First-principles data

compound & symmetry & theory & result & observed \\
\hline
Ba3 Nb2 O9 Sr1 & P6_3/mmc & r2SCAN shifted to the HSE06 gap & ordinary index no at 589 nm (E ⊥ c) 2.02; refractive index for 589 nm light polarised parallel to the c-axis 1.96 & - \\
O2 Ti1 & Pnma & r2SCAN shifted to the HSE06 gap & n (E ∥ a, λ = 589 nm) 2.31; b-axis refractive index at 589 nm 2.46; refractive index for 589 nm light polarised parallel to the c-axis 2.08 & O2 Ti1 (phase not stated): refractive index 2.75 (at 488 nm, in the basal plane); O2 Ti1 (rutile, P42/mnm): refractive index 2.5 (at 266 nm, along c, 298 K, bulk) \\
Lu2Mo3O12 & Pbcn & r2SCAN shifted to the HSE06 gap & n (E ∥ a, λ = 589 nm) 1.83; b-axis refractive index at 589 nm 1.84; refractive index for 589 nm light polarised parallel to the c-axis 1.83 & - \\
Ce1 La3 Na4 Se8 & R-3m & r2SCAN+rVV10 shifted to the HSE06 gap & ordinary index no at 589 nm (E ⊥ c) 2.29; refractive index for 589 nm light polarised parallel to the c-axis 2.17 & - \\
Na2CdZn2O4 & C2/m & r2SCAN shifted to the HSE06 gap & n(589 nm) at 13° from the a axis 1.89; b-axis refractive index at 589 nm 1.93; principal refractive index at 589 nm (axis inclined 49° to c) 2.03 & - \\
V6O11F & Pm & r2SCAN+U shifted to the HSE06 gap & principal refractive index at 589 nm (axis inclined 30° to c) 2.09; b-axis refractive index at 589 nm 2.59; n(589 nm) at 11° from the a axis 2.70 & - \\
Bi2 I1 O4 Sm1 & P4/mmm & r2SCAN shifted to the HSE06 gap & ordinary index no at 589 nm (E ⊥ c) 2.63; refractive index for 589 nm light polarised parallel to the c-axis 2.47 & - \\
Br1 Nb1 O2 & Pnma & r2SCAN+rVV10 shifted to the HSE06 gap & n (E ∥ a, λ = 589 nm) 2.38; b-axis refractive index at 589 nm 2.46; refractive index for 589 nm light polarised parallel to the c-axis 2.44 & - \\
C10H10Cl2N6O & P-1 & r2SCAN+rVV10 shifted to the HSE06 gap & n(589 nm) at 26° from the a axis 1.72; principal refractive index at 589 nm (axis inclined 14° to c) 1.82; real part of the refractive index at 589 nm with the electric field 46° off the b axis 1.95 & - \\
In(NH3)F3 & Aem2 & r2SCAN+rVV10 shifted to the HSE06 gap & n (E ∥ a, λ = 589 nm) 1.49; b-axis refractive index at 589 nm 1.49; refractive index for 589 nm light polarised parallel to the c-axis 1.51 & - \\
Cd1 Te1 & Pnma & r2SCAN+rVV10 shifted to the HSE06 gap & n (E ∥ a, λ = 589 nm) 3.18; b-axis refractive index at 589 nm 3.36; refractive index for 589 nm light polarised parallel to the c-axis 3.48 & Cd1 Te1 (F-43m): refractive index 2.7 (mid-IR optics), refractive index 2.6724 (at 10000 nm, 300 K) \\
C20H14Br2 & P2_1/c & r2SCAN+rVV10 shifted to the HSE06 gap & n(589 nm) at 10° from the a axis 1.98; refractive index at 589 nm for light polarized nearly perpendicular to the ab plane 2.19; b-axis refractive index at 589 nm 2.28 & - \\